formula & symmetry & case & functional & remark & result & expt. \\
\hline
YInSi2O7 & C2 & - & DFT (PBEsol) & - & E$_{f}$ -2.84 eV/atom & - \\
cubic perovskite strontium stannate & - & cell parameters taken from BaSnO$_{3}$ & DFT (PBEsol) & doubtful & directional harmonic mean hole mass ⟨1/m$_{h}$*⟩⁻¹ 1.004 m₀ & - \\
NbH (niobium monohydride) & #139 & - & r2SCAN meta-GGA & - & calculated VBM–CBM gap 0.00 eV & - \\
Mg1 O6 Sr2 Te1 & #123 & at 2 GPa & r2SCAN meta-GGA & - & unit-cell parameter a 3.939 Å; cell parameter along the c axis 8.199 Å; density ρ 5.523 g/cm³; avg. NN distance r$_{NN}$ 2.048 Å; distance from magnesium to the closest atom in its first coordination shell 1.970 Å; maximum first-shell Mg–neighbour separation r$_{max}$ 1.970 Å & - \\
Ag2 S4 Sn1 Sr1 & #12 & - & r2SCAN meta-GGA & doubtful & electronic density of states near the Fermi level (within about 0.2 eV) 0.135 states/eV per atom & - \\
LiInTe$_{2}$ (lithium indium telluride) & #160 & - & LAK & doubtful: it includes the strain energy of another functional's geometry & E$_{f}$ -0.70 eV/atom & - \\
CaH2O2 & - & sheet, +3% biaxial strain in its plane & revPBE+D3(BJ) & - & electron affinity 1.17 eV & - \\
Ca2ZnN2 & I4/mmm & +2.4% biaxial strain in the (001) plane & DFT (PBEsol) & - & m$_{e}$* 1.31 m₀ & - \\
Mn1 O2 Zn1 & #156 & under biaxial strain of +3% in the (0001) plane, other dimensions fixed & DFT (PBE) & - & electronic density of states near the Fermi level (within about 0.2 eV) 0.095 states/eV per atom; spin polarisation of the electronic states near the Fermi level 77.84 %; maximum site-projected spin moment 4.544 Bohr magnetons & - \\
As3 Cs1 Hg4 & #123 & - & revPBE & - & volume 28.2 Å^3/atom & - \\
C1 O1 Sc2 & #166 & +1.6% equibiaxial strain in (0001) & r2SCAN meta-GGA & - & volume 12.4 Å^3/atom & - \\
ordered In$_{0.75}$Al$_{0.25}$N & #8 & - & HSE06@PBE & - & calculated VBM–CBM gap 1.35 eV & - \\
HfZr5Ti4Si6 & Amm2 & +1% biaxial strain in the (001) plane & DFT (PBE) & - & unit-cell parameter a 5.375 Å; b-axis length 13.61 Å; cell parameter along the c axis 7.760 Å; density ρ 5.819 g/cm³; avg. NN distance r$_{NN}$ 2.707 Å; distance from silicon to the closest atom in its first coordination shell 2.709 Å & - \\
La2ScAlO6 & R-3 & - & SevenNet-0 (machine-learned potential) & - & polycrystalline shear modulus in the Voigt-Reuss-Hill approximation 45.85 GPa; Hill Young's modulus E$_{H}$ 125.4 GPa; elastic tensor component C$_{11}$ 261.6 GPa; elastic tensor component C$_{12}$ 137.7 GPa; elastic tensor component C$_{13}$ 92.95 GPa; elastic tensor component C$_{33}$ 258.3 GPa & - \\
LiNbO3-type magnesium metasilicate & - & uniaxial [1-100] strain of -2.4%, laterally clamped & MACE-MPA-0 (machine-learned potential) & - & lowest zone-center optical phonon frequency (negative if imaginary) 269.3 cm^-1 & - \\
Pd6GeSi2 & P-6 & - & DFT (PBE) & - & E$_{f}$ -0.65 eV/atom & - \\
ZrO2 & P42/nmc & at 6 GPa & GW (G0W0 from PBE) & - & calculated VBM–CBM gap 5.54 eV & ZrO2 (tetragonal, P42/nmc) at ambient pressure: band gap = 5.8 eV \\
BeLa2Sb2Te & P-6m2 & at 3 GPa & rev-vdW-DF2 & doubtful: the gap is so narrow that the bands may be inverted & directional harmonic mean hole mass ⟨1/m$_{h}$*⟩⁻¹ 0.409 m₀ & - \\
rutile titania & #136 & -1.5% equibiaxial strain in (110) & DFT (PBEsol) & - & volume 10.1 Å^3/atom & unstrained TiO2 (P42/mnm): volume = 10.39 Å³/atom (diffraction) \\
S1 Se1 Ti1 & - & sheet & DFT (PBE) & doubtful & work function Φ 5.46 eV & - \\
Cd1 Mg2 S4 Zn1 & #123 & - & r2SCAN meta-GGA & doubtful & electronic density of states near the Fermi level (within about 0.2 eV) 0.018 states/eV per atom & - \\
zincblende Si$_{0.5}$Ge$_{0.5}$ & #216 & - & r2SCAN meta-GGA & - & volume 21.4 Å^3/atom & - \\
high quartz (silicon dioxide) & - & - & PBE+D3(BJ) & doubtful: it includes the strain energy of another functional's geometry & E$_{f}$ -2.81 eV/atom & SiO2 (alpha, P3121): formation enthalpy = -910.94 kJ/mol, or -3.1471 eV/atom (298 K) \\
NbWAl6 & P4/mmm & at 16 GPa & r2SCAN meta-GGA & - & unit-cell parameter a 3.705 Å; cell parameter along the c axis 8.149 Å; density ρ 6.513 g/cm³; avg. NN distance r$_{NN}$ 2.620 Å & - \\